Calculated properties

formula  space group  case  theory  remark  cell volume per atom [Å³/atom]  measured
LaScPt2Zn  I-4m2  +3% biaxial strain in the (001) plane  HSEsol  -  20.9  -
Ba4ZnCuO6  C2/m  -  r²SCAN+rVV10  -  17.1  -
Au1 V5  Cmmm  -  r²SCAN+SOC  -  13.8  -
Cd3 Mn1 O4  Pmmm  -  MACE-MPA-0 (machine-learned potential)  not the ground state  13.1  -
L12 Ni₃Ge  -  +1.6% [111] uniaxial strain  PBEsol  -  11.0  -
Ag2 Al1 Li1  Fm3̄m  -  WC  -  15.4  volume = 15.74 Å³/atom (diffraction)
Ag2HgGeS3Te  Cm  -  PET-OMat-S (machine-learned potential)  -  25.8  -
Ag2 Be1 Pb1 Se4  I4̄  -  r²SCAN+rVV10  -  24.8  -
Ba2 Bi1 Nb1 O6  R3̄  -  GAM  -  16.4  -
ordered Sn₀.₆Si₀.₃Ge₀.₁  R3m  pressure: 1.5 GPa  r²SCAN+SOC  -  28.3  -
Rb3KNa4S4  I4mm  -  PBEsol  -  26.8  -
ordered InP₀.₇₅Sb₀.₂₅  Pmm2  -  HSE06  -  27.8  -
Cd3 Mg1 Se6 Zn2  P3m1  (112̄0)-plane biaxial strain: +0.8%  PBEsol  -  26.0  -
Al1 Cu2 Ni1  I4/mmm  -  PBEsol  -  11.6  -
TaNi  P4/mmm  -  PBEsol  -  13.9  -
S1 Se1 Te4 Zr3  P3m1  (0001)-plane biaxial strain: -2%  rVV10  -  28.3  -
S1 Se1 Sn4 Te2  R3m  -  r2SCAN  -  29.5  -
Ge1 Pd4  Cmmm  -  TM  -  15.6  -
Ag2 O4 Rb2 Th1  C2/m  -  PBEsol  -  19.1  -
ordered Mg₀.₂₅Zn₀.₇₅Te  Amm2  -  PET-OMat-S (machine-learned potential)  -  32.4  -
CuInCl4  I-4  -  LDA  -  23.3  -
S1 Se2 Te1 Zn4  I4̄2m  -  PBEsol  -  22.8  -
La1 Sn1 Y2  P4/mmm  -  r²SCAN+D3(BJ)-ATM  -  30.3  -
Al3 Cu1 P2 Se2  P4̄m2  (001)-plane biaxial strain: +1%  r2SCAN  -  21.2  -
Cd1 Cu2 S1 Se1 Si1 Te2  P1  -  HSE06  -  24.4  -
Ba1 Pt1  P6₃/mmc  -  TPSS  -  30.3  volume = 30.01 Å³/atom (293 K, diffraction)
In2 Mg1 O6 Zn2  R3m  (112̄0)-plane biaxial strain: -2%  MACE-MPA-0 (machine-learned potential)  -  13.0  -
C1 N5 Ta6  P3̄1m  -  HSE06  -  10.5  -
Fe3PdB2  Fmm2  -  HISS  -  10.1  -
F4 Mo1 N2  P1̄  pressure: 4 GPa  rVV10  -  13.4  -
fluorite-type LaH₂  -  (110)-plane biaxial strain: +2%  LDA  -  14.7  unstrained LaH2 (Fm-3m): volume = 15.09 Å³/atom (diffraction)
MgHg2Se3  Cm  -  PET-OMat-S (machine-learned potential)  -  29.4  -